Simulation summary

According to r2SCAN, tetragonal Pb2TiRuO6 (I4/m, No. 87) (+1.6% axial strain along [001] at fixed cross-section) has a computed bandgap energy of 0.00 eV.
According to PBE, orthorhombic Fe5CoB6 (Amm2, No. 38) (+1.2% (100) biaxial strain) (remark: doubtful) has an E(ε) − E(0) of 2.214 meV per atom.
According to PBE, B31 MnP (+1.5% [010] uniaxial strain) has a density of states N(E) averaged over approximately E_F ± 0.2 eV of 0.507 states/eV per atom, an electron spin polarization in an energy window around E_F of -51.25 %, a maximum site-projected spin moment of 1.526 Bohr magnetons, an E(ε) − E(0) of 1.239 meV per atom and a uniaxial tensile stress (negative in compression) of 2.557 GPa. In experiments on unstrained MnP (Pnma), the ordered moment is 1.3 μB (for Mn).
According to PBEsol, orthorhombic AuCuSn8 (C222, No. 21) (+2% axial strain along [100] at fixed cross-section) has a mean nearest-neighbour distance of 2.786 Å, a minimum first-shell distance around Au of 2.869 Å and a maximum distance from Au to its first-shell neighbors of 2.918 Å.